Calculated properties

DFT-PBEsol predicts that rhombohedral zinc tin nitride (ZnSnN2) (R3m) has a volume of 13.5 Å³ per atom.
MACE-MPA-0 (machine-learned potential) gives orthorhombic IrPtW2 (Pmm2) (uniaxial strain ∥ [010]: +2%) a volume of 15.4 Å³ per atom.
DFT (LDA) predicts that hexagonal AlGaN2 (P-6m2) has a volume of 10.2 Å³ per atom.
GFN1-xTB (tight binding) gives corundum-type gallium oxide ((0001) plane strained biaxially by +0.5%) a volume of 10.5 Å³ per atom. In experiments on unstrained Ga2O3 (C2/m), the volume is 10.44 Å³/atom (273 K, diffraction).
optB88-vdW predicts that Bi2Pd (I4/mmm) has a volume of 25.3 Å³ per atom. Experiment gives Bi2Pd (I4/mmm) a volume of 24.46 Å³/atom (diffraction).
DFT-PBEsol predicts that orthorhombic AlAs3Ga2 (Imm2) ((001) plane strained biaxially by -0.8%) has a volume of 22.8 Å³ per atom.
DFT (LDA) predicts that tetragonal CdH4Pb (P4/mmm) has a volume of 11.8 Å³ per atom.
DFT-PBE gives cubic Al16Co7Mn6 (Fm-3m) a volume of 13.4 Å³ per atom.
GFN1-xTB (tight binding) predicts that monoclinic Ga3InO6 (Cm) ((010) plane strained biaxially by -1%) has a volume of 11.7 Å³ per atom.
MACE-MPA-0 (machine-learned potential) predicts that monoclinic GeNi2Si (P21/m) has a volume of 12.9 Å³ per atom.
DFT-PBE predicts that rhombohedral AlN2Sc (R-3m) has a volume of 10.0 Å³ per atom.
PET-MAD-S 1.6 (machine-learned potential) gives WSiC2 (P3m1) (+2.4% biaxial strain in the (10-10) plane) a volume of 11.8 Å³ per atom.